Computed values

Within GGA-PBEsol, the (100) surface plane of Ag1 Co1 Sn2 in Pmn2₁ (3.9 Å slab) is found to have a surface energy of 0.8 J/m2.
Substitutional O on the N site (site 2 of 2) in In3 N1 P2 in Pm (sublattice concentration 1/4) was studied in MACE-MPA-0+D3(BJ) (machine-learned potential), where its substitution energy equals -2.5 eV.
The (010) surface plane of N3 Nb1 Ta2 in Imm2 (13.5 Å slab) was studied in PW91, where its work function equals 4.3 eV.
Within r2SCAN+rVV10, a sheet of In1 S1 in P6₃/mmc (layer count 3) is found to have an electron effective mass of 0.22 m_e.
A sheet of Ga2 Se1 Te1 in Cm (1-layer slab) was studied in DFT-LDA, where its computed smallest direct gap equals 1.515 eV. When GaTe0.5Se0.5 (alloy, monoclinic, C2/m) is measured, the band gap is 1.8 eV (nanostructure, photoluminescence).
A sheet of Ge2 S5 Se1 Sn1 was studied in MACE-MPA-0 (machine-learned potential) (remark: doubtful: the cell and its end members may not have kept one structure), where its energy of mixing from Sn3S5Se and Ge3S5Se as such sheets equals -0.252 meV/atom.
Within rVV10, Te2 W1 in R3m is found to have a volume of 27 Å³/atom.
Within r2SCAN meta-GGA, Al3 As1 Sb2 in Imm2 is found to have a computed widest gap near the Fermi level of 1.294 eV and a computed gap between filled and empty levels of 1.294 eV.
Within GGA-PBEsol, a neutral Y vacancy in O3 Sc1 Y1 in P1̄ (cell size N_atoms = 30) (remark: doubtful: it relaxed to a cell whose proportions differ from the given one's by over 8%) is found to have a net spin moment of the cell of 1 μB and a largest spin moment on one atom of 0.280 μB.
Within optB88-vdW, a sheet of Cl2 O2 Pb1 Sn1 in Pc (layer count 2) is found to have an electron affinity of 5.1 eV.
The (100) surface plane of t-HfO₂ (9.0 Å slab) was studied in DFT-LDA (remark: doubtful: it includes the strain energy of another functional's geometry), where its surface energy equals 2.0 J/m2.
The (110) surface of thortveitite-type Mg2As2O7 in C2/m (5.2 Å film) was studied in PBE+D3(BJ), where its electron affinity equals 4.7 eV.
Within PET-OMat-S (machine-learned potential), As3 In4 Sb1 in P4̄3m is found to have a volume of 31 Å³/atom.
PtS2 in P-3m1 was studied in r2SCAN meta-GGA (remark: doubtful: the gap is so narrow that the bands may be crossed or inverted), where its computed band gap equals 0.1 eV. Measurements on it find a band gap of 0.95 eV.
S3 Se3 Sn2 Ti1 in R3 was studied in SevenNet-0+D3(BJ) (machine-learned potential), where its bulk modulus equals 36 GPa.
Within PBE+D3(BJ), Hf2 Se3 Te1 in P3̄m1 is found to have a density of states within about 0.4 eV of the Fermi level of 0.187 states/eV per atom.
Within LAK, Cu1 Sb1 Sr1 in P6₃/mmc (remark: doubtful) is found to have a density of states within about 0.4 eV of the Fermi level of 0.084 states/eV per atom.
Within r2SCAN meta-GGA, Cd1 Mg4 Se1 Te4 in R3̄m is found to have a lattice constant a of 4.164 Å and a lattice constant c of 51.04 Å.
Within MACE-MPA-0 (machine-learned potential), substitutional Ta on the Nb site in C1 Nb1 Ti1 in P3m1 (sublattice concentration 1/9) is found to have a substitution energy of -0.1 eV.
L10 NiZn in P4/mmm was studied in GGA-PBE, where its density of states within about 0.2 eV of the Fermi level equals 0.310 states/eV per atom and its mean Fermi velocity equals 7.273 10⁵ m/s.
A neutral N vacancy in wurtzite AlN in P6₃mc (36-atom supercell at -0.5% (0001) epitaxial strain) was studied in PBEsol+D3, where its net spin moment of the cell equals 0.998 μB and its largest spin moment on one atom equals 0.236 μB.
Within GGA-PBE, B1 Ni1 in Cmcm (remark: doubtful: it includes the strain energy of another functional's geometry) is found to have a formation energy of -0.2 eV/atom. In experiments on B1 Ni1 (Cmcm), the formation enthalpy is -46 kJ/mol (quoted from thermochemical reference data).
Within rev-vdW-DF2, a sheet of r-BN in R3m (layer count 2) is found to have a mean distance to the nearest neighbour of 1.450 Å, a height between the outermost atoms of 3.300 Å and a mean spacing of the layers of 3.300 Å.
Within DFT-LDA, Al1 As5 Ga3 In2 P1 in P1 is found to have a volume of 23 Å³/atom.